First-principles data

rVV10 gives triclinic C20H13Br2Sb (P-1) (remark: doubtful: it relaxed to a cell whose proportions differ from the given one's by over 8%; without LO-TO splitting) a highest optical phonon frequency at Γ of 3116 cm-1. DFT-HSE06 predicts that HfMoNb (P3m1) has a calculated E_g of 0.00 eV. AM05 predicts that monoclinic Au3AgSn3 (Cm) (constrained to the Ni3AgSn3 lattice) has a density of states N(E) averaged over approximately E_F ± 0.2 eV of 0.279 states/eV per atom. SevenNet-l3i5 (machine-learned potential) predicts that CoAgNi6 (P2/m) (remark: without LO-TO splitting) has a highest optical phonon frequency at Γ of 315 cm-1. r2SCAN+rVV10 predicts that monoclinic Ti6TaAl5 (P2/m) has a calculated E_g of 0.00 eV. DFT-HSE06 predicts that rhombohedral Ba6MoWO12 (R-3) (+2% equibiaxial strain in (10-10)) has a calculated E_g of 3.96 eV. DFT (LDA) gives tetragonal Fe3B2 (P4/mbm) a total magnetic moment per atom of 0.98 μ_B/atom. PET-MAD-S 1.6 (machine-learned potential) gives Mg5ZnSe3Te3 (P3m1) a cell volume per atom of 29.1 A^3/atom. OFR2 predicts that rhombohedral Be4ZnTe5 (R-3m) has a calculated E_g of 0.00 eV. DFT-PBE predicts that hexagonal Ho2V3Au (P63/mmc) has a ΔH_f of -0.06 eV atom⁻¹. DFT-PBEsol gives trigonal Ir2Pt7 (P-31m) a bulk modulus B of 309 GPa. DFT-PBEsol predicts that trigonal Sr3Al3Ge2TaO14 (P321) has a Hill shear modulus of 47.75 GPa, a VRH-averaged elastic modulus E of 123.6 GPa, an elastic constant C11 of 145.3 GPa, an elastic constant C12 of 66.38 GPa and an elastic constant C13 of 71.81 GPa. rVV10 gives C5H8NO3PS (P21/c) (remark: without LO-TO splitting) a highest optical phonon frequency at Γ of 3131 cm-1. DFT-PBEsol predicts that tetragonal Cs3Au2I (P4/mmm) has a ΔH_f of -0.67 eV atom⁻¹. DFT (LDA) predicts that NiAs-type MgTe (P63/mmc) (uniaxial strain ε = -0.5% along [1-100]) has an electron effective mass m* of 0.26 m0. DFT-PBEsol gives orthorhombic HfRhPb (Pnma) (uniaxial strain ε = +1.5% along [100]) a density of states N(E) averaged over approximately E_F ± 0.4 eV of 0.554 states/eV per atom, a strain energy of 0.778 meV atom⁻¹ and a σ_uniaxial (tensile > 0) of 1.042 GPa. DFT-PBEsol gives Ag3ScGa2Se6 (I-4) a ΔH_f of -0.58 eV atom⁻¹. DFT-r2SCAN gives monoclinic Nb3V3Fe2 (C2/m) a ΔH_f of 0.12 eV atom⁻¹. SevenNet-l3i5 (machine-learned potential) gives infinite-layer SrCuO2 (P4/mmm) a cell volume per atom of 13.6 A^3/atom. DFT-r2SCAN predicts that orthorhombic FeSnSi2 (Cmcm) has a cell volume per atom of 14.8 A^3/atom. PBEsol+SOC gives cubic LaB6 (Pm-3m) a calculated E_g of 0.00 eV. DFT-r2SCAN gives monoclinic ordered Al2S0.5Se2.5 (C2/m) a hole effective mass (harmonic mean over directions) of 0.806 m0. SevenNet-l3i5 (machine-learned potential) gives KGaPbS4 (I-4) (on the lattice of KGaSnS4) an elastic constant C44 of 7.44 GPa, a Poisson's ratio from the Hill-averaged bulk and shear moduli of 0.343, a polycrystalline longitudinal elastic wave velocity v_l of 2.876 km/s, a transverse sound velocity v_t of the polycrystalline aggregate of 1.407 km/s and an elastic Debye temperature θ_D of 151.5 K. DFT-r2SCAN gives rhombohedral SnC (R-3m) a cell volume per atom of 16.7 A^3/atom. MACE-MPA-0 (machine-learned potential) gives orthorhombic V2FeNi5 (Cmmm) a lowest zone-centre optic mode frequency (negative when imaginary) of 104.6 cm-1. DFT-PBEsol gives orthorhombic Sc8BiSbTe6 (Fmm2) a cell volume per atom of 25.0 A^3/atom. PBEsol+DMFT gives orthorhombic PtPdCo3 (Imm2) a long-time d-shell moment in the paramagnet (maximum over sites) of 1.303 μB, a largest instantaneous d-shell moment m_inst of 1.792 μB and a quasi-particle mass in units of the bare band mass of 2.904. As measured, SrAg5 (P6/mmm) has a volume of 21.47 Å³/atom (diffraction). DFT-HSE06 predicts that cubic SrAg5 (F-43m) has a cell volume per atom of 21.6 A^3/atom. DFT-PBEsol predicts that AlN (F-43m) (at 6 GPa) has an electron effective mass m* of 0.36 m0. As measured, unstrained Cr (Im-3m) has a volume of 11.99 Å³/atom (diffraction). DFT (LDA) gives Cr (Im-3m) (+0.5% biaxial strain in the (001) plane) a cell volume per atom of 10.9 A^3/atom. DFT-HSE06 predicts that orthorhombic NbCu3Al (Cmcm) (uniaxial strain ε = -0.75% along [001]) has a density of states N(E) averaged over approximately E_F ± 0.2 eV of 0.362 states/eV per atom. SCAN+rVV10 predicts that monoclinic KLaSiSe2S2 (P21) has a hole effective mass (harmonic mean over directions) of 1.394 m0.